First-principles data

formula, space group, system, theory, remark, result, lab value
ZrTiHfN3, Imm2, -, DFT-HSE06, -, mean density of states in a window of roughly ±0.2 eV centred on E_F 0.313 states/eV per atom, -
Y2B3C, Imm2, -, PET-OMAD-S (machine-learned potential), -, lowest ω_opt(Γ) (< 0 if imaginary) 176.9 cm-1, -
CaAu5, F-43m, -, DFT-HSE06, -, mean density of states in a window of roughly ±0.2 eV centred on E_F 0.274 states/eV per atom, -
Rb2KPdCl5F, Cm, -, DFT-PBEsol, -, lowest ω_opt(Γ) (< 0 if imaginary) 15.72 cm-1, -
CuAu-I-type MnPd, -, -, HISS, not the ground state, magnetization M 2.44 μ_B/atom, -
YCuNiB2C, I-4m2, -, DFT-r2SCAN, -, volume per atom 11.1 Å³ per atom, -
In5P3As2, R3m, -, r²SCANh, -, theoretical band gap 0.99 eV, "In5P3As2 (alloy, F-43m): band gap 0.93 eV (film, 4 K, photoluminescence)"
Pd3In, Pm-3m, -, OFR2, -, mean density of states in a window of roughly ±0.2 eV centred on E_F 0.806 states/eV per atom; average v_F 3.561 10⁵ m/s, -
high-pressure clinoenstatite (MgSiO3), C2/c, -1.5% equibiaxial strain in (001), AM05, -, elastic strain energy 3.603 meV atom⁻¹; average in-plane stress (tensile positive) -3.511 GPa, -
ScAg2Al3, P6/mmm, -, DFT-PBEsol, -, volume per atom 17.6 Å³ per atom, -
RuNiGe, P4/nmm, -, DFT-HSE06, -, mean density of states in a window of roughly ±0.2 eV centred on E_F 0.160 states/eV per atom; electron spin polarization in an energy window around E_F -46.88 %; maximum site-projected spin moment 1.339 μB, -
MoN2, P-6m2, -, OFR2, -, theoretical band gap 1.03 eV, -
TiIrCoIn, F-43m, -, SevenNet-l3i5 (machine-learned potential), -, G_VRH 5.50 GPa; Young's modulus E in the Hill approximation 16.31 GPa; elastic stiffness c11 174.7 GPa; elastic stiffness c12 168.6 GPa; elastic stiffness c44 8.13 GPa; Poisson's ratio (Voigt–Reuss–Hill average) 0.484, -
Zr3ON, R-3, -, PBEsol+SOC, -, theoretical band gap 0.00 eV, -
Ga2GeS, I-42d, -, DFT-PBEsol, -, G_VRH 34.63 GPa; Young's modulus E in the Hill approximation 87.58 GPa; elastic stiffness c11 91.13 GPa; elastic stiffness c12 50.05 GPa; elastic stiffness c13 45.02 GPa; elastic stiffness c33 95.79 GPa, -
MgCdZnSe3, P3m1, -, MACE-MPA-0 (machine-learned potential), -, elastic stiffness c44 14.86 GPa; Poisson's ratio (Voigt–Reuss–Hill average) 0.331; polycrystalline longitudinal sound velocity 3.929 km/s; transverse elastic wave velocity in the polycrystal 1.973 km/s; Debye characteristic temperature from elastic data 219.6 K, -
Na3MnH6, R-3, -2.4% equibiaxial strain in (11-20), PBEsol+SOC, -, magnetization M 0.20 μ_B/atom, -
rhombohedral Bi2Te3, R-3m, -, rVV10, without LO-TO splitting, highest phonon wavenumber at q = 0 (without LO–TO splitting) 133 cm-1, "highest zone-centre phonon 134 cm⁻¹ (tetradymite, Raman spectroscopy)"
La2PdSi, Amm2, -, r²SCAN+SOC, -, volume per atom 26.3 Å³ per atom, -
Cs2Cd2SPo2, C2/m, -, DFT-HSE06, -, E_f -0.87 eV/atom, -
Ti5NbN6, P-3m1, -, r²SCAN+SOC, -, volume per atom 9.7 Å³ per atom, -
K3RbBeAs2, R3m, -, DFT-r2SCAN, -, volume per atom 35.4 Å³ per atom, -
palmierite-type Sr3V2O8, -, -3.6% equibiaxial strain in (0001), HLE17, -, theoretical lowest direct band-gap energy E_dir 3.792 eV, "unstrained Sr3V2O8 (rhombohedral, R-3m): optical gap 3.85 eV (fundamental absorption boundary, optical absorption)"
Pt3Cd2Cu, P-3m1, -, HISS, -, mean density of states in a window of roughly ±0.2 eV centred on E_F 0.390 states/eV per atom, -